First-principles data

- AlPO4 (space group Pm): DFT (r2SCAN) electronic contribution to the dielectric constant from r2SCAN 2.23; vs experiment: AlPO4 (P3221): electronic permittivity 2.35 (along c, optical value quoted from Weber's handbook)
- triclinic WIrSe5 (space group #2): r2SCAN+rVV10 volume per atom 21.3 Å³ per atom
- trigonal In2S3 (space group #162): r2SCAN+rVV10 magnetic moment per atom 0.00 μ_B/atom
- monoclinic ScPmSiO5 (space group #14): DFT (r2SCAN) formation enthalpy -3.54 eV per atom
- monoclinic SbB2O3F3 (space group #8): hybrid DFT (HSE06) calculated VBM–CBM gap 5.33 eV
- Ag2MnSnTe4 (space group I-42m): hybrid DFT (HSE06) calculated VBM–CBM gap 0.77 eV
- Cu2MoTe5 (space group P2): r2SCAN+rVV10 volume per atom 30.1 Å³ per atom
- wulfenite (PbMoO4) (space group I41/a): DFT (r2SCAN) compression modulus 76 GPa; vs experiment: bulk modulus 72.4 GPa (wulfenite, single crystal, 298 K, adiabatic)
- monoclinic GeV2O5 (space group #15): a test of r2SCAN's magnetic order (no splitting calculated) (remark: not an altermagnet) average altermagnetic splitting ⟨ΔE⟩ from HSE06 0.000 eV
- L12 GaFe3 (space group #221), double counting: fixed, bands: r2scan, kelvin: 600: r2SCAN+DMFT at 600 K with a fixed double counting, paramagnetic DMFT spectral gap in the paramagnetic state 0.0 eV, largest long-lived local moment along one axis in paramagnetic DMFT 1.70 Bohr magnetons, highest DMFT-calculated instantaneous local moment along the quantization axis 2.28 Bohr magnetons
- orthorhombic CuSe (space group #59), NSP calculation: r2SCAN+rVV10 ρ 6.15 g/cm³, cohesive energy E_c 3.53 eV per atom, density of states at the Fermi level 0.694 per eV per atom; vs experiment: CuSe (P63/mmc): density 5.99 g/cm³ (298 K), cohesive energy 603 kJ/mol (heats of formation)
- trigonal NiBaTeO6 (space group #149): r2SCAN+U volume per atom 14.3 Å³ per atom
- cubic Pb4KB3N6 (space group #229): DFT (r2SCAN) volume per atom 16.6 Å³ per atom
- Co5Ga6 (space group Immm): DFT (r2SCAN) largest local moment 0.80 Bohr magnetons, saturation magnetic polarisation J_s 0.00 T, magnitude of the spin polarization at the Fermi level 0.00 %
- MnAl2O5 (space group Cc): hybrid DFT (HSE06) volume per atom 8.9 Å³ per atom
- Al2HfSe5 (space group C2/m), no spin: r2SCAN+rVV10 volume per atom 25.8 Å³ per atom
- triclinic Ti11SrO20 (space group #2): r2SCAN+U ρ 4.34 g/cm³, decomposition energy (negative if stable) 4 meV atom⁻¹
- monoclinic Rb3AsTeSeS2 (10-1) surface (space group #14): DFT (r2SCAN) (remark: perhaps lowered by a distortion) E_surf 0.26 J m⁻²
- orthorhombic PtIrMn2 (110) surface (space group #65): DFT (r2SCAN) E_surf 2.05 J m⁻²
- rhombohedral WSnTiO7 (space group #166): r2SCAN+rVV10 ρ 5.74 g/cm³, decomposition energy (negative if stable) 285 meV atom⁻¹, cohesive energy E_c 5.92 eV per atom
- cubic Pb2Cs2O3 (space group #199): hybrid DFT (HSE06) calculated VBM–CBM gap 2.46 eV
- GaBAs2 (space group I-42d): DFT (r2SCAN) compression modulus 100 GPa
- monoclinic Cu2ZnMnAs2O8 (space group #12), start: HSE06: DFT (HSE06) energy gap E_g of the HSE06 starting point for one-shot GW 1.63 eV
- Cu2BeO3 (space group P-4m2): r2SCAN+U formation enthalpy -0.77 eV per atom
- tetragonal WAlBaNaO6 (space group #129): DFT (r2SCAN) magnetic moment per atom 0.00 μ_B/atom
- monoclinic Au2NiAs2 (space group #14): r2SCAN+rVV10 ρ 11.12 g/cm³, decomposition energy (negative if stable) 167 meV atom⁻¹, cohesive energy E_c 3.74 eV per atom, density of states at the Fermi level 0.24 per eV per atom
- rhombohedral Fe4MnNb2Zr (space group #160), double counting: fixed, bands: pbesol, kelvin: 600: PBEsol+DMFT at 600 K with a fixed double counting relative DMFT spectral weight of the magnetic ions at the poorer gap edge (taken as 0 for no gap or a gap set by a wide band) 0.00 %
- MoMnSb2 (space group Pmc21): r2SCAN+rVV10 volume per atom 19.7 Å³ per atom
- monoclinic SnHf2O5 (space group #14): r2SCAN+rVV10 ρ 8.53 g/cm³, decomposition energy (negative if stable) 36 meV atom⁻¹, cohesive energy E_c 7.11 eV per atom
- WO2 (space group Pbcn): r2SCAN+U volume per atom 11.7 Å³ per atom; vs experiment: WO2 (P21/c): volume 11.09 Å³/atom (diffraction)
- monoclinic Ba2SiSb6 (space group #12): DFT (r2SCAN) ρ 5.61 g/cm³, decomposition energy (negative if stable) 42 meV atom⁻¹, cohesive energy E_c 3.24 eV per atom, density of states at the Fermi level 0.11 per eV per atom
- hexagonal AlMn3NbHf (space group #186): DFT (r2SCAN) ρ 8.27 g/cm³, decomposition energy (negative if stable) 2 meV atom⁻¹, cohesive energy E_c 4.59 eV per atom, density of states at the Fermi level 0.65 per eV per atom